We ran DFT (PBE) on GeSb2Se4 [R3m] (remark: doubtful: it includes the strain energy of another functional's geometry) and found that its energy of formation is -0.22 eV per atom.

We ran r2SCAN+rVV10 on ordered SnS0.5Se0.5 [Amm2] and found that its mean electron mass is 0.19 electron masses.

We ran DFT (r2SCAN) on Mn2Co3Ni3 [P-4m2] and found that its density of states within about 0.4 eV of the Fermi level is 0.753 states/eV per atom, its spin polarisation near the Fermi level is -47.81 % and its largest spin moment on one atom is 3.583 μB.

We ran HSE06@PBE on sphalerite (ZnS) and found that its calculated smallest direct gap is 3.166 eV. In the lab, it shows a band gap of 3.7 eV (295 K, optical transmission).

We ran DFT (r2SCAN) on the (10-10) face of CsCaBr3 [P63/mmc] (6.7 Å film) and found that its mean distance to the nearest neighbour is 3.034 Å, its distance between the film's outermost nuclei is 4.513 Å and its shortest distance between two atoms is 2.874 Å.

We ran DFT (PBE) on the (100) face of ordered GaAs0.6Sb0.4 [C2] (14.1 Å film) and found that its surface energy is 0.71 J/m².

When HfZrNb2O8 [Pm] is calculated with revPBE (remark: doubtful), the density of states within about 0.4 eV of the Fermi level is 0.424 states/eV per atom.

We ran SCAN on Hf2TaGe4Si2 [C222] and found that its calculated band gap is 0.00 eV.

We ran DFT (PBE) on the (110) face of NiSi2 [Fm-3m] (13.5 Å film) and found that its surface energy is 1.10 J/m².

When Bi2Te3-type In2Te3 is calculated with PET-OMAD-S (machine-learned potential), the volume is 29.6 Å³ per atom. When In2Te3 (F-43m) is measured, the volume is 35.18 Å³/atom (diffraction).

When the V_Co[0] defect in CoNiSi4 [Pmmn] (24-atom cell) is calculated with DFT (PBEsol), the mean outward shift of the defect site's first shell of neighbours is -0.085 Å and the largest shift of a host atom is 0.141 Å.

When W2MoSi6 [Fmmm] is calculated with DFT (PBEsol), the volume is 13.4 Å³ per atom.

We ran DFT-LDA on Mo4S2AsTe5 [Cm] (middle pair) (remark: doubtful) and found that its net spin moment of the cell is 0.001 μB and its largest spin moment on one atom is 0.000 μB.

When a free-standing 2D crystal of BN [P-6m2] (1 layer) is calculated with PBE0, the calculated band gap is 6.31 eV. Measurements on BN (P-6m2) find an optical gap of 5.83 eV (film, 1 layer, UV-vis absorption).

When ordered Ga0.5Al0.5As0.25P0.75 [Fmm2] is calculated with GFN1-xTB (tight binding), the volume is 22.0 Å³ per atom.

When the (11-20) face of In2GaP3 [P3m1] (6.1 Å film) is calculated with HSE06@PBE, the calculated band gap is 1.17 eV.